Calculated properties

Formula & Symmetry & Case & Functional & Remark & Result & experimental value \\
\hline
trigonal NaSrInF$_{6}$ & No. 149 & - & PBEsol & - & static dielectric constant 6.6 & - \\
rhombohedral GeBi$_{2}$SeTe$_{3}$ & No. 160 & +3.6% biaxial strain in the (11-20) plane & HSE06 & - & calculated band gap 0.19 eV & - \\
orthorhombic KRbCdFCl$_{3}$ & No. 44 & - & PBEsol & - & volume 26.3 Å³/atom & - \\
hexagonal ZrPtGa & No. 194 & +0.75% uniaxial strain along [11-20] & HSE06 & - & volume 17.2 Å³/atom & - \\
rhombohedral In$_{2}$Ga$_{3}$PAs$_{4}$ & No. 160 & - & PBEsol & without LO-TO splitting & highest zone-center phonon frequency 351 cm-1 & - \\
cubic IrCuAl$_{2}$ & No. 225 & - & PBEsol & without LO-TO splitting & highest zone-center phonon frequency 321 cm-1 & - \\
monoclinic CaHfSi$_{2}$O$_{7}$ & No. 5 & - & SevenNet-0+D3(BJ) (machine-learned potential) & - & volume 12.4 Å³/atom & - \\
trigonal NbWSiC$_{3}$ & No. 156 & - & PBEsol+DMFT & - & calculated band gap 0.00 eV & - \\
orthorhombic MoNb$_{2}$TaC$_{4}$ & No. 47 & - & PBEsol & - & density of states within about 0.2 eV of the Fermi level 0.405 states/eV per atom; shear modulus (Hill average) 207.9 GPa; Young's modulus (Hill average) 516.7 GPa; Poisson's ratio (Hill average) 0.243; longitudinal speed of sound in a polycrystal 7.887 km/s; transverse speed of sound in a polycrystal 4.598 km/s & - \\
Zr2Si3C4Ge & I-4m2 & - & PBEsol+SOC & - & density of states within about 0.2 eV of the Fermi level 0.165 states/eV per atom & - \\
tetragonal TiNiPt$_{5}$ & No. 123 & - & HSE06 & - & formation energy -0.47 eV/atom & - \\
ZrNb3C2N2 & P3m1 & - & PBEsol & - & elastic constant C33 742.9 GPa; elastic constant C44 65.45 GPa; Poisson's ratio (Hill average) 0.305; longitudinal speed of sound in a polycrystal 7.630 km/s; transverse speed of sound in a polycrystal 4.038 km/s; elastic Debye temperature 598.2 K & - \\
Cu2HgGeTe2SSe & Cm & +2.4% uniaxial strain along [001], other dimensions held & HSE06 & doubtful & calculated smallest direct gap 0.520 eV & - \\
tetragonal ZrIr$_{5}$P & No. 123 & - & r2SCAN & - & formation energy -0.66 eV/atom & - \\
rhombohedral Cs$_{2}$PbS$_{2}$O$_{8}$ & No. 166 & - & MACE-MPA-0 (machine-learned potential) & - & volume 17.8 Å³/atom & - \\
tetragonal Au$_{3}$InSb$_{2}$ & No. 139 & +3.6% shear strain between [100] and [001] & HSE06 & - & density of states within about 0.2 eV of the Fermi level 0.315 states/eV per atom & - \\
TaW & Cmmm & - & EAM (force field) & - & volume 16.8 Å³/atom & - \\
hexagonal K$_{3}$AgTe & No. 176 & - & revTPSS & doubtful & density of states within about 0.2 eV of the Fermi level 0.406 states/eV per atom & - \\
hexagonal Zr$_{6}$GaZn & No. 187 & - & vdW-DF-cx & - & density of states within about 0.2 eV of the Fermi level 1.046 states/eV per atom & - \\
hexagonal NiGaO$_{3}$ & No. 194 & +1% biaxial strain in the (11-20) plane, other dimensions held & SevenNet-0 (machine-learned potential) & without LO-TO splitting & highest zone-center phonon frequency 570 cm-1 & - \\
LaPt2GaGe & I4mm & - & r2SCAN & - & formation energy -0.97 eV/atom & - \\
orthorhombic Hf$_{3}$CN$_{2}$ & No. 71 & on the lattice of Hf3BN2 & PBEsol & - & density of states within about 0.2 eV of the Fermi level 0.265 states/eV per atom & - \\
tetragonal HfTi$_{5}$N$_{6}$ & No. 123 & - & r2SCAN & - & density 6.997 g/cm³; mean distance to the nearest neighbour 2.096 Å; lattice constant a 3.041 Å; lattice constant c 12.88 Å; mean distance from the Hf site to its 6 nearest neighbours 2.169 Å & - \\
tetragonal Cu$_{2}$InAlS$_{4}$ & No. 121 & - & PET-OMAD-S (machine-learned potential) & without LO-TO splitting & highest zone-center phonon frequency 445 cm-1 & - \\
orthorhombic Ga$_{2}$Al$_{2}$P$_{3}$Sb & No. 35 & - & r2SCAN & - & hole mass (harmonic mean over directions) 0.241 m_e; highest zone-centre vibration of the computed cell 412.2 cm⁻¹ & - \\
orthorhombic magnesium zirconium trioxide (MgZrO$_{3}$) & No. 74 & - & PBEsol & - & volume 11.8 Å³/atom & - \\
Sr3CaSe8 & P2 & +2.4% uniaxial strain along [001] & r2SCAN & without LO-TO splitting & highest zone-center phonon frequency 249 cm-1 & - \\
hexagonal Mg$_{2}$RuIn & No. 194 & - & vdW-DF2 & - & formation energy -0.10 eV/atom & - \\
tetragonal Ir$_{8}$PdPt & No. 83 & - & MACE-MPA-0 (machine-learned potential) & - & lowest optical phonon at the zone centre (negative if imaginary) 107.0 cm⁻¹ & - \\
zinc-blende ZnS & No. 216 & +4.5% shear strain between [110] and [001] & Stillinger-Weber (force field) & - & energy relative to the unstrained cell 3.188 meV/atom; shear stress 1.235 GPa & - \\
CrB-type tungsten monoboride & - & - & r2SCAN & - & lattice constant a 3.162 Å; lattice constant b 8.458 Å; lattice constant c 3.095 Å; density 15.62 g/cm³; mean distance to the nearest neighbour 2.092 Å; shortest distance from B to its first shell of neighbours 1.862 Å & a = 3.135, b = 8.454, c = 3.066 Å (on the paper's own axes), density 16 g/cm³ (β) \\
monoclinic Ga$_{2}$S$_{2}$Te & No. 9 & +3% uniaxial strain along [100] & HSE06 & - & calculated smallest direct gap 2.674 eV; energy relative to the unstrained cell 3.100 meV/atom; uniaxial stress, positive in tension 1.199 GPa & - \\